Calculated properties

With r²SCAN, we obtain for Y2VRu3 in Cmmm a V/N of 17.4 Å^3/atom. Calculations on LiYZnP2 in P3m1 with r²SCAN yield a V/N of 18.5 Å^3/atom. In experiments on Ag2In2GeSe6 (Cc), the volume is 25.76 Å³/atom (diffraction). Calculations on Ag2In2GeSe6 in #9 with r2SCAN+rVV10 yield a V/N of 26.1 Å^3/atom. Calculations on FeAsO2Cl in #11 with r2SCAN+U yield a V/N of 15.2 Å^3/atom. With r²SCAN, we obtain for Sc3Ga2Al in P4/mmm a V/N of 18.8 Å^3/atom. With r²SCAN, we obtain for La4Pd3Au5 in #6 a V/N of 22.9 Å^3/atom. With r²SCAN, we obtain for Ca3Si5 in #43 a V/N of 22.4 Å^3/atom. Calculations on Sc5Pd2Pt5 in #12 with r²SCAN yield a V/N of 17.3 Å^3/atom. Calculations on NiInHfTe3 in #11 with r2SCAN+rVV10 yield a V/N of 27.0 Å^3/atom. Calculations on YAu2InGa in #129 with r²SCAN yield a V/N of 21.1 Å^3/atom. Calculations on AlCl4 in #2 with r2SCAN+rVV10 yield a V/N of 26.6 Å^3/atom. With r2SCAN+U, we obtain for Cs2KPuCl6 in #14 a V/N of 36.1 Å^3/atom.